r²SCAN run on Ti5Sn3 (P63/mcm), Lu substituting for Sn, 1 in 12 finished: cell length a = 8.067 Å, c-axis length = 5.414 Å, ⟨d⟩ from the doped site to its 11 NNs = 2.947 Å, relative change in volume per atom = 0.699 %
r²SCAN run on CuAlSTe (I212121) finished: cell length a = 5.679 Å, b lattice parameter = 5.692 Å, c-axis length = 11.19 Å
r²SCAN run on BaLa5Sb6 (C2/m) finished: cell length a = 8.142 Å, b lattice parameter = 14.10 Å, c-axis length = 8.111 Å
r²SCAN run on CaNiGa4 (Pmma) finished: cell length a = 7.559 Å, b lattice parameter = 3.967 Å, c-axis length = 6.885 Å, density ρ = 6.075 g/cm3, average nearest-neighbor distance = 2.533 Å, minimum interatomic distance = 2.287 Å
GGA-PBEsol run on MnCo2In (#225) finished: cell length a = 5.885 Å, density ρ = 9.372 g/cm3, average nearest-neighbor distance = 2.548 Å, average distance from In to its 8 nearest neighbors = 2.548 Å
r²SCAN run on WRh2Al (#123) finished: cell length a = 2.824 Å, c-axis length = 6.980 Å
r²SCAN run on Pt2CuAl3 (#115), Ga-for-Al substitution (next to 4 Pt), sublattice concentration 1/12 finished: cell length a = 4.157 Å, c-axis length = 11.65 Å, ⟨d⟩ from the doped site to its 4 NNs = 2.555 Å, relative change in volume per atom = 0.072 %
r²SCAN run on NbNi2Zn3 (#123), Al-for-Ni substitution, sublattice concentration 1/8 finished: cell length a = 2.855 Å, c-axis length = 9.744 Å, ⟨d⟩ from the doped site to its 8 NNs = 2.577 Å, relative change in volume per atom = 1.812 %
r²SCAN run on HfCu2In (#225) finished: cell length a = 6.349 Å, density ρ = 10.91 g/cm3, average nearest-neighbor distance = 2.749 Å, minimum interatomic distance = 2.749 Å; vs experimental value: a = 6.351 Å (single crystal, single-crystal X-ray diffraction)
r²SCAN run on breyite (CaSiO3) (P-1), Na substituting for Ca (site 3 of 3), 1 in 6 finished: cell length a = 6.599 Å, b lattice parameter = 6.643 Å, c-axis length = 9.405 Å, ⟨d⟩ from the doped site to its 6 NNs = 2.584 Å, relative change in volume per atom = 0.617 %
r²SCAN run on ilmenite-type CuVO3 (#148), Sb-for-vanadium substitution, sublattice concentration 1/8 finished: cell length a = 4.978 Å, c-axis length = 14.11 Å, ⟨d⟩ from the doped site to its 3 NNs = 1.953 Å, relative change in volume per atom = 2.379 %
r²SCAN run on Zr2PdNiCu2In2 (P-4m2), Cd substituting for Cu (site 2 of 2), 1 in 8 finished: cell length a = 4.530 Å, c-axis length = 6.513 Å, ⟨d⟩ from the doped site to its 8 NNs = 2.913 Å, relative change in volume per atom = 1.528 %
r²SCAN run on ScRhCuSi2 (I-4m2) finished: cell length a = 3.863 Å, c-axis length = 10.02 Å, density ρ = 5.944 g/cm3, average nearest-neighbor distance = 2.453 Å, minimum interatomic distance = 2.288 Å
r²SCAN run on BaTiH4 (R-3m) finished: cell length a = 3.536 Å, c-axis length = 19.56 Å
GGA-PBEsol run on TiCoSi (#189), Cu-for-Si substitution (next to 6 Co and 3 Ti), sublattice concentration 1/9 finished: cell length a = 5.941 Å, c-axis length = 3.705 Å, ⟨d⟩ from the doped site to its 9 NNs = 2.416 Å, relative change in volume per atom = 0.148 %
r²SCAN run on rhombohedral β-CuCNS, vanadium-for-Cu substitution, doped with 25% vanadium finished: cell length a = 3.783 Å, c-axis length = 16.75 Å, d_avg (doped site to nearest atom) = 1.977 Å, relative change in volume per atom = 2.014 %